Calculated properties

ZrSeTe (space group P-3m1, trigonal), 2D sheet, 2-layer by PBE+D3(BJ) → average nearest-neighbor distance 2.750 Å, vertical height h between the lowest and highest atoms 9.820 Å, mean interlayer spacing ⟨d⟩ 6.537 Å
CuAu-ordered Al<sub>0.5</sub>In<sub>0.5</sub>As, Cd<sub>In</sub>, +2.4% biaxial strain in the (001) plane (indexed on the ordered cell), 25% Cd doping by MS2 → theoretical largest spacing between adjacent energy levels near the Fermi level 0.999 eV, theoretical HOMO-LUMO energy gap ΔE<sub>HL</sub> 0.000 eV
zincblende gallium monophosphide, (110) facet, film thickness 5.8 Å by MS2 → E<sub>vac</sub> − E<sub>VBM</sub> 5.63 eV; vs experimental value: ionisation energy = 5.95 eV ((110) face)
Cd<sub>2</sub>P<sub>3</sub>I (space group C2/c, monoclinic), (001) facet, film thickness 11.1 Å by revPBE (remark: doubtful: a missing or small moment may come from starting with too little spin, or none) → E<sub>vac</sub> − E<sub>VBM</sub> 4.85 eV
Ti2NbN3 (space group C2/m), (100) surface, 12.9 Å film by GGA-PBEsol → workfunction 3.11 eV
B1 indium monoarsenide, (001) facet, film thickness 8.5 Å by GGA-PBEsol → average nearest-neighbor distance 2.787 Å, distance between the top and bottom atomic planes of the slab 5.745 Å, separation of the closest pair of atoms 2.751 Å
SrCaPb<sub>2</sub>O<sub>6</sub> (space group I-42m, tetragonal) by vdW-DF-cx → theoretical electronic band gap 0.00 eV
ordered Al<sub>0.5</sub>Ga<sub>0.5</sub>P (space group P-4m2, tetragonal) by LDA (VWN) (remark: doubtful: it includes the strain energy of another functional's geometry) → enthalpy of mixing ΔH<sub>mix</sub> from the F-43m end members GaP and AlP 4.368 meV per atom
HgAl<sub>2</sub>S<sub>4</sub> (space group I4<sub>1</sub>/amd, tetragonal), Tl<sub>Hg</sub>, 1/4 substitution by HSE06 (remark: doubtful) → theoretical largest spacing between adjacent energy levels near the Fermi level 0.901 eV, net spin magnetization integrated over the cell 0.494 μ_B, largest single-site spin moment (m<sub>max</sub>) 0.133 μ_B
HfZrB4 (space group Immm) by GGA-PBEsol (remark: doubtful: it includes the strain energy of another functional's geometry) → enthalpy of mixing ΔH<sub>mix</sub> from the P6/mmm end members HfB<sub>2</sub> and ZrB<sub>2</sub> -0.165 meV per atom
MgCd<sub>2</sub>Zn<sub>3</sub>O<sub>6</sub> (space group P3m1, trigonal), V<sub>O</sub><sup>×</sup> (site 2 of 6), vs. pure elements, 36 atoms/cell by SevenNet-0 (machine-learned potential) → ΔE<sub>f</sub> 3.87 eV
L12 NbCo<sub>3</sub> (space group Pm-3m, cubic), (111) facet, film thickness 4.1 Å by GGA-PBEsol → γ<sub>surf</sub> 2.89 J/m2
Cu<sub>2</sub>GaBi (space group P-6m2, hexagonal), (11-20) facet, film thickness 4.1 Å by GGA-PBEsol → average nearest-neighbor distance 2.445 Å, distance between the top and bottom atomic planes of the slab 3.700 Å, separation of the closest pair of atoms 2.357 Å
mercury thioindate thiospinel by revPBE → V/N 24.6 A^3/atom; vs experimental value: volume = 22.57 Å³/atom (diffraction)
L12 Pd<sub>3</sub>Fe, (111) facet, film thickness 6.7 Å by GGA-PBE → γ<sub>surf</sub> 1.44 J/m2
AlIn<sub>3</sub>PAs<sub>2</sub>Sb (space group Amm2, orthorhombic) by r²SCAN → density of states within about 0.4 eV of the Fermi energy 0.432 states/eV per atom, enthalpy of mixing ΔH<sub>mix</sub> from the Cmmm end members In<sub>4</sub>PAs<sub>2</sub>Sb and Al<sub>4</sub>PAs<sub>2</sub>Sb 15.72 meV per atom
Ni2AsBi (space group P-6m2), Pb substituting for Bi, 1 in 8 by GGA-PBEsol → lattice constant a 3.796 Å, unit-cell edge length c 5.244 Å, avg. dopant–NN distance (6 neighbors) 2.623 Å, relative change in volume per atom -0.288 %
AuSn2 (space group Fm-3m), (111) surface, 7.7 Å film by LDA → workfunction 4.20 eV
NbAs (niobium monoarsenide) (space group I4<sub>1</sub>md, tetragonal), (110) facet, film thickness 3.6 Å by PET-OMat-S (machine-learned potential) → γ<sub>surf</sub> 1.64 J/m2
antifluorite dilithium sulfide by rSCAN → V/N 15.5 A^3/atom; vs experimental value: volume = 15.62 Å³/atom (diffraction)
GaInSb2 (space group P3m1), Si substituting for Sb (next to 3 Ga and 1 In), 12.5% Si by GGA-PBE → lattice constant a 4.436 Å, unit-cell edge length c 7.457 Å, avg. dopant–NN distance (4 neighbors) 2.532 Å, relative change in volume per atom -3.745 %
rhombohedral ordered In0.2Ga0.2Al0.6N (space group R3m), Pb dopant on an In site, 1/4 substitution by r2SCAN+rVV10 (remark: doubtful: it includes the strain energy of another functional's geometry) → ΔE<sub>sub</sub> 2.68 eV
sulvanite-type copper niobium sulfide (space group P-43m, cubic) by GGA-PBEsol → electron effective mass m* 1.17 m0
GeSb<sub>2</sub>Te<sub>4</sub> (GST-124), V<sub>Te</sub><sup>×</sup> (next to 3 Ge and 3 Sb) in a sheet, cell size N<sub>atoms</sub> = 28 by PBE0@PBE (remark: doubtful) → E<sub>vac</sub> − E<sub>VBM</sub> 5.69 eV